First-principles data

HSEsol predicts that a Ti_{Sb} center (site 2 of 3) in a sheet of BiSb3Se2Te4 (on 1 of 6 sublattice sites) (remark: doubtful: the step to a band edge, which was taken from another method's bands, may not hold here) has an ionization potential of 4.91 eV.
DFT (PBEsol) predicts that AuGaAl (space group R-3m) has a density of electronic states g(E) within roughly 0.2 eV on either side of the Fermi level of 0.283 states/eV per atom.
PBE0@PBE predicts that cubic cadmium(II) fluoride has a computed band gap of 5.93 eV. When it is measured, the band gap is 8.0 eV (approximate value).
DFT (PBEsol) predicts that Ga2AlAsSb2 (space group P21) has an a of 4.218 Å, a unit cell dimension b of 6.953 Å and a cell length c of 11.16 Å.
SevenNet-0 (machine-learned potential) predicts that the (100) face of Co2NiAl (space group #139) (thickness t = 5.3 Å) has a surface energy γ of 2.14 J/m².
DFT (PBE) predicts that InGaPAs (space group Pmm2) (under -1% of biaxial strain in the (100) plane ({100} on the underlying tetragonal axes)) has a computed maximum gap around the Fermi energy of 0.230 eV and a computed E_LUMO − E_HOMO of 0.230 eV.
MS2 gives a Va_{Bi}⁰ center (4-fold site) in Bi13O20 (space group #197) (in the bismuth-rich limit, using a cell of 33 atoms) (remark: doubtful: it includes the strain energy of another functional's geometry) an E_f of 5.18 eV.
rev-vdW-DF2 predicts that a sheet of TiS2 (space group P63/mmc) (1 layer) has a mean nearest-neighbour (NN) spacing of 2.441 Å, an out-of-plane distance between the outermost atoms of 3.018 Å and an a of 3.323 Å.
PBE0+D3(BJ)-ATM predicts that the (110) face of rutile titania (space group #136) (thickness t = 9.7 Å) has an ionization potential of 8.85 eV. Measurements on it find an ionisation energy of 8 eV ((110) face).
HSE06@PBE predicts that the (110) face of aluminum arsenide (thickness t = 22.3 Å) has an ionization potential of 5.73 eV. In experiments on AlAs (F-43m), the ionisation energy is 6 eV.
HSE06@PBE gives the (100) face of alpha-cristobalite-like carbon dioxide (thickness t = 8.2 Å) an electron affinity of 3.53 eV.
DFT (PBEsol) predicts that a Va_{Ta}⁰ center (site 2 of 3) in Ta6AlSiC4 (space group #187) (supercell size: 48 atoms) has an average outward displacement of the defect's nearest neighbors of -0.003 Å and a maximum displacement of a host atom from its unrelaxed position of 0.108 Å.
SevenNet-l3i5 (machine-learned potential) predicts that a H_{i}⁰ center in nickel (space group #139) (27-atom supercell at +1.5% equibiaxial strain parallel to (001), pure elements as reservoirs) has an E_f of 0.15 eV.
DFT (PBE) predicts that an Au_{Pt} center (next to 1 Al, 3 P and 4 Ti) in Ti2Pt2AlP (space group #160) (on 1 of 8 sublattice sites) has an a of 4.208 Å, a cell length c of 20.70 Å, an average distance from the dopant site to its 8 nearest neighbors of 2.647 Å and a ΔV_atom/V_atom of 1.238 %.
DFT (PBE) predicts that GdN (space group Fm-3m) (remark: doubtful) has a density of electronic states g(E) within roughly 0.2 eV on either side of the Fermi level of 0.044 states/eV per atom and a spin polarization near E_F of 94.58 %.
LDA (VWN) gives BiSbTe3 (space group R-3m) (remark: doubtful: the gap is so narrow that the bands may be crossed or inverted) a computed minimum direct energy gap of 0.026 eV.